Computed values

Task: estimate the r2SCAN meta-GGA result for RhGe2 (I4/mcm).
Answer: lowest ω_opt(Γ) (< 0 if imaginary) 100.8 cm⁻¹

Task: estimate the r2SCAN meta-GGA result for orthorhombic barium copper oxide (BaCu₃O₄) (Cmmm, No. 65) (uniaxial strain ∥ [001]: +4.5%).
Answer: lowest ω_opt(Γ) (< 0 if imaginary) 97.09 cm⁻¹

Task: estimate the r2SCAN meta-GGA result for ZnS (P63mc) (at 2.5 GPa).
Answer: volumetric change -2.933 %

Task: estimate the AM05 result for Mg2ZnO3 (P4/nmm) (-1.5% uniaxial strain along [100]).
Answer: total energy per atom referenced to zero strain 1.949 meV atom⁻¹ and tension-positive uniaxial stress -4.498 GPa

Task: estimate the LC-ωPBE result for monoclinic K-Rb-Ag-Bi compound K₃RbAg₂Bi₂ (Pm, No. 6).
Answer: calculated band-gap energy 5.21 eV

Q: What does optB88-vdW give for monoclinic mercury indium lead bromide (HgIn₂PbBr₄) (C2/m, No. 12)?
A: The ΔEf is -0.97 eV/atom.

Q: What does GGA-PBEsol give for tetragonal potassium nickel chloride (K₂NiCl₄) (P4/mmm, No. 123)?
A: The C44 is 8.34 GPa, the VRH Poisson's ratio is 0.248, the longitudinal sound velocity vl (polycrystalline) is 3.358 km s⁻¹, the aggregate shear-wave velocity VS is 1.943 km s⁻¹ and the Debye temperature ΘD from the average sound velocity is 211.9 K.

Task: estimate the DD-r2SCANH+SOC result for tetragonal KFr₂SbH₂F₄ (I4/mmm, No. 139).
Answer: calculated minimum direct energy gap 4.255 eV

Task: estimate the GGA-PBEsol result for rhombohedral Mn (R3̄m, No. 166) (+2% (0001) biaxial strain, out-of-plane dimension fixed).
Answer: lowest ω_opt(Γ) (< 0 if imaginary) 116.7 cm⁻¹

Task: estimate the r2SCAN meta-GGA result for rhombohedral Y₂CO (R3̄m, No. 166).
Answer: crystal density 5.574 g cm⁻³, mean nearest-neighbour (NN) spacing 2.470 angstrom and average nearest-neighbor distance around C (CN = 6) 2.456 angstrom

Task: estimate the MACE-MPA-0 (machine-learned potential) result for Mg2HgO3 (P-6m2) (remark: without LO-TO splitting).
Answer: highest phonon wavenumber at q = 0 (without LO–TO splitting) 523 cm⁻¹

Q: What does r2SCAN meta-GGA give for triclinic Ti-Ta-Cr-Mo compound Ti₄Ta₄CrMo (P1̄, No. 2) (-3.6% (001) biaxial strain, out-of-plane dimension fixed) (remark: without LO-TO splitting)?
A: The highest phonon wavenumber at q = 0 (without LO–TO splitting) is 279 cm⁻¹.

Q: What does GGA-PBEsol give for orthorhombic Ta-Ni compound Ta₂Ni (Fmmm, No. 69)?
A: The lowest ω_opt(Γ) (< 0 if imaginary) is 89.11 cm⁻¹.

Q: What does HSE06 hybrid DFT give for trigonal Be₅MgS₂Te₄ (P3m1, No. 156) (remark: without LO-TO splitting)?
A: The highest phonon wavenumber at q = 0 (without LO–TO splitting) is 618 cm⁻¹.

Task: estimate the optB86b-vdW result for rhombohedral AlGaB₂N₄ (R3m, No. 160).
Answer: cell volume per atom 8.5 Å^3/atom

Task: estimate the GGA-PBEsol result for orthorhombic Mo-Pt compound MoPt (Pmma, No. 51) (+2.4% shear, axes [010] and [001]).
Answer: density of states N(E) averaged over approximately EF ± 0.2 eV 0.734 states/eV per atom, average vF 3.726 10⁵ m/s, total energy per atom referenced to zero strain 3.785 meV atom⁻¹ and shear stress τ 3.372 GPa

Task: estimate the r2SCAN meta-GGA result for cubic sodium gallium hydride (NaGaH₄) (F4̄3m, No. 216).
Answer: ΔEf -0.09 eV/atom

Q: What does HSE06 hybrid DFT give for tetragonal Ti-Nb compound TiNb₂ (I4/mmm, No. 139)?
A: The cell volume per atom is 17.6 Å^3/atom.

Q: What does PBEsol+SOC give for trigonal strontium calcium selenide (SrCa₂Se₃) (P3̄m1, No. 164)?
A: The hole effective mass mh* harmonically averaged over directions is 0.377 m₀.

Q: What does GGA-PBEsol give for orthorhombic barium lead fluoride (BaPb₂F₆) (Immm, No. 71) (at 10 GPa)?
A: The calculated minimum direct energy gap is 4.778 eV.

Task: estimate the GGA-PBEsol result for ZnCd2SeTe2 (P3m1) (remark: without LO-TO splitting).
Answer: highest phonon wavenumber at q = 0 (without LO–TO splitting) 185 cm⁻¹

Q: What does LDA+SOC give for tetragonal niobium selenide (NbSe₄) (P4/mcc, No. 124)?
A: The calculated band-gap energy is 0.00 eV.

Task: estimate the DFT-LDA result for monoclinic strontium niobium oxide (Sr₂Nb₂O₇) (C2/m, No. 12).
Answer: cell volume per atom 17.0 Å^3/atom
Measurements on Sr2Nb2O7 (Cmc21) find a volume of 13.58 Å³/atom (diffraction).

Task: estimate the r2SCAN meta-GGA result for monoclinic Ga₄Fe₄SiGe (C2/m, No. 12) (remark: not the ground state).
Answer: density of states N(E) averaged over approximately EF ± 0.4 eV 0.559 states/eV per atom, spin polarization near the Fermi level -47.27 %, frequency of the highest optical mode at Γ in the computed cell 354.8 cm⁻¹ and largest single-site spin moment (m_max) 2.219 Bohr magnetons